Calculated properties

At the r2SCAN+rVV10 level, Tl₂CuPdCl₆ in P2₁ shows a computed smallest direct gap of 0.46 eV.
According to HSE06, KMgScSe₃ in R3m has a computed smallest direct gap of 3.16 eV.
According to r2SCAN, cubic Ba₂CaWO₆ has a computed smallest direct gap of 3.32 eV. As measured, Ba2CaWO6 (I4/m) has a band gap of 3.6 eV (powder, diffuse reflectance).
At the HSE06 level, Na2BrCl3 in R-3m shows a computed smallest direct gap of 3.31 eV.
According to HSE06, LiYP₂Se₆ in P3̄1c has a computed smallest direct gap of 2.69 eV.
At the HSE06 level, IrCl₂F₄ in P1̄ shows a computed smallest direct gap of 2.05 eV and a calculated density of 3.34 g/cm3.
According to HSE06, TlY₂Cl₇ in Cm has a computed smallest direct gap of 5.24 eV and a calculated density of 3.42 g/cm3. Experiment gives TlY2Cl7 (phase not stated) a density of 3.77 g/cm³ (single crystal, 5% Ce-doped).
At the r2SCAN level, CuFe(CO₃)₂ in R3̄ shows a computed smallest direct gap of 0.08 eV.